LAK predicts that γ-Si3N4 [Fd-3m] has a theoretical band gap of 4.41 eV. Experiment gives it a band gap of 5.05 eV (γ, spinel, direct).

DFT (PBEsol) gives Ba2BiTaS6 [Fm-3m] (at 8 GPa) a theoretical band gap of 0.74 eV.

DFT (r2SCAN) gives NbRh [P4/mmm] a theoretical band gap of 0.00 eV. As measured, it has a band gap of 0 eV (L1_0, a metal, no gap).

DFT (PBE) gives GaAl$_{7}$As$_{8}$ [P$\bar{4}$m2] a theoretical band gap of 1.43 eV.

PBE0@PBE predicts that an atomically thin sheet of NbSeSCl$_{2}$ has a theoretical band gap of 3.04 eV.

GW (G0W0@PBE) predicts that Ga3PAsSb [Imm2] has a theoretical band gap of 1.05 eV.

GW (G0W0@PBE) predicts that MoSSe [P$\bar{6}$m2] (-1% (0001) biaxial strain) has a theoretical band gap of 1.18 eV. When MoSSe (Janus 1H monolayer, P3m1) is measured, the optical gap is 1.75 eV (monolayer, 77 K, photoluminescence).

PBEsol0 gives Li$_{2}$TaNbO$_{6}$ [R3] a theoretical band gap of 5.73 eV.

DFT (PBEsol) predicts that platinum monogermanide (PtGe) [Pnma] (fixed NiGe cell) has a theoretical band gap of 0.00 eV. As measured, unstrained PtGe (B31, Pnma) has a band gap of 0 eV (a metal, no gap).

DFT (PBE) predicts that GeSiN$_{2}$O [Cm] has a theoretical band gap of 3.41 eV.

PW91 predicts that Hf$_{2}$TiMoSi$_{4}$ [Pmmm] (at p = 8 GPa) has a theoretical band gap of 0.00 eV.

DFT (PBE) gives Ir$_{6}$PbGe [P$\bar{6}$m2] a theoretical band gap of 0.00 eV.

DFT (r2SCAN) predicts that Ru11Ni [P-6m2] has a theoretical band gap of 0.00 eV.

DFT (r2SCAN) predicts that Sc$_{3}$AlGaN$_{5}$ [Imm2] (+0.75% (010) biaxial strain) has a theoretical band gap of 1.23 eV.

r2SCAN+D3(BJ) predicts that Au$_{3}$AsS$_{3}$ [R3c] has a theoretical band gap of 1.51 eV.

hybrid DFT (HSE06) gives InAlAsSb [P3m1] (-0.75% (10$\bar{1}$0) biaxial strain) a theoretical band gap of 0.69 eV.

PBE0@PBE gives zinc-blende SiGe [F$\bar{4}$3m] (+1.6% (110) biaxial strain) a theoretical band gap of 1.56 eV. In the lab, Si0.5Ge0.5 (alloy, amorphous) shows an optical gap of 1.45 eV (film, hydrogenated a-Si,Ge:H, about 50 at.% Ge, glow discharge, Tauc plot).

WC gives tungsten tetraboride (WB$_{4}$) [Immm] a theoretical band gap of 0.00 eV.

PBE+D3(BJ) predicts that Pt$_{3}$Se$_{4}$Te$_{2}$ [P$\bar{3}$m1] (ε$_{biax}$ = +1.5% in the (0001) plane, all other strains zero) has a theoretical band gap of 0.00 eV.

DFT (PBEsol) predicts that Na$_{2}$TaNbO$_{6}$ [P4/mmm] (uniaxial [100] strain of -1.5%) has a theoretical band gap of 1.67 eV.

r2SCAN+rVV10 gives Sr2MoO4 [I4/mmm] (at 6 GPa) a theoretical band gap of 0.00 eV. Measurements on Sr2MoO4 (I4/mmm) at ambient pressure find a band gap of 0 eV (a metal, no gap).

DFT (PBE) gives FeZnTe$_{2}$ [P$\bar{4}$m2] a theoretical band gap of 0.00 eV.

HSEsol gives Ba4Zr2SnPbO12 [I4/mmm] (+2.25% shear strain between [110] and [001]) a theoretical band gap of 2.64 eV.

HSE06@PBE gives InGaO$_{3}$ [R3c] a theoretical band gap of 2.94 eV. As measured, InGaO3 (β-Ga2O3 type, C2/m) has a band gap of 3.3 eV (approximate).